1. Ba2TiNbO6 (space group P4/mmm), +1% biaxial strain in the (001) plane: r2SCAN DOS near EF (about ±0.2 eV) 0.221 states/eV per atom
2. Ca2 Cl6 Cs1 Rb1 (space group P4/mmm, #123): PET-OMat-S (machine-learned potential) (remark: without LO-TO splitting) highest-frequency Γ mode without LO–TO splitting 250 1/cm
3. Mo1 Re1 S4, 2D form, biaxially strained in plane by +1.5%: PBE mean nearest-neighbour distance 2.398 Å, out-of-plane distance between the outermost atoms 3.186 Å, minimum first-shell distance around Re 2.383 Å, first-shell Re bond distance (max.) 2.415 Å
4. In1 N3 Sc1 Y1 (space group P3m1, #156): MACE-MPA-0 (machine-learned potential) arithmetic mean of the Voigt and Reuss shear moduli 98.33 GPa, VRH-averaged elastic modulus E 244.5 GPa, second-order elastic constant C11 331.8 GPa, second-order elastic constant C12 102.4 GPa, second-order elastic constant C13 77.67 GPa, second-order elastic constant C33 262.2 GPa
5. cubic Laves phase NbCo₂, -1% isotropic strain within the (001) plane: PBE DOS near EF (about ±0.2 eV) 1.623 states/eV per atom, energy difference ΔE with respect to the unstrained lattice 3.176 meV per atom, average in-plane normal stress (+ tensile, − compressive) -3.829 GPa
6. HfO2 (space group P42/nmc), -0.5% biaxial strain in the (001) plane: PBEsol electron effective mass 0.84 mₑ
7. Ag1 Al1 (space group Cmmm, #65), pressure: 2.5 GPa: r2SCAN a-axis length 2.871 Å, cell length b 4.986 Å, lattice parameter c 4.565 Å, crystal density 6.855 g/cm³, mean nearest-neighbour distance 2.696 Å, minimum first-shell distance around Ag 2.696 Å
8. Hg1 S3 Se2 Zn4 (space group R3m, #160): MACE-MPA-0 (machine-learned potential) arithmetic mean of the Voigt and Reuss shear moduli 23.62 GPa, VRH-averaged elastic modulus E 62.33 GPa, second-order elastic constant C11 92.53 GPa, second-order elastic constant C12 36.85 GPa, second-order elastic constant C13 36.80 GPa, second-order elastic constant C33 113.8 GPa
9. WCrGe2Si2 (space group Amm2), +1% biaxial strain in the (001) plane: PBE average volume per atom 14.1 Å3/atom
10. ordered AlSe₀.₅S₀.₅ (space group R3m, #160): HSE06@PBE theoretical band-gap energy 2.01 eV
11. bcc elemental iron, uniaxial strain ∥ [110]: +2.25%: PET-OMat-S (machine-learned potential) energy difference ΔE with respect to the unstrained lattice 3.742 meV per atom, applied uniaxial stress (σ > 0 for tension) 4.648 GPa
12. cubic aluminium phosphide, +1.2% isotropic strain within the (110) plane: PBE theoretical band-gap energy 1.56 eV; vs observed: unstrained AlP (F-43m): band gap 2.5 eV